Crystal & Space group & Case & lab value & Method & Electron affinity [eV] \\
\hline
cubic Mg₂Sn & - & (111) surface plane, 3.9 Å thick film & - & PBEsol+D3(BJ) & 3.3 \\
GeSc₂SeTe₃ & Imm2 & (010) surface plane, 14.5 Å thick film & - & PBEsol & 4.3 \\
wurtzite ZnTe & P63mc & (10-10) surface, 3.8 Å film & ZnTe (F-43m): electron affinity = 3.53 eV & RPBE+D3 & 3.1 \\
GaAlAsSb & P3m1 & (112̄0) surface plane, 8.4 Å thick film & - & PBEsol & 3.9 \\
InGaSb₂ & P3m1 & (112̄0) surface plane, 11.1 Å thick film & - & HSE06 & 3.7 \\
InAl₂N₂As & P3m1 & (112̄0) surface plane, 3.5 Å thick film & - & LDA & 3.9 \\
Al4P2AsSb & R3m & (11-20) surface, 6.1 Å film & - & PBE & 5.0 \\
InB₂N₃ & R3̄c & isolated sheet, 1-layer & - & PBE+D2 & 2.0 \\
alpha-GeS & - & isolated sheet, 1-layer & GeS (Pnma): electron affinity = 4.11 eV (photoemission ionisation energy minus band gap) & optB86b-vdW & 3.4 \\
In₄As₃Sb & P3m1 & (112̄0) surface plane, 11.1 Å thick film & - & PBE & 4.2 \\
NbP & I4₁md & (110) surface plane, 5.9 Å thick film & - & LAK & 3.8 \\
Zn₃O₂S & Imm2 & (100) surface plane, 3.5 Å thick film & - & HSE06@PBE & 3.5 \\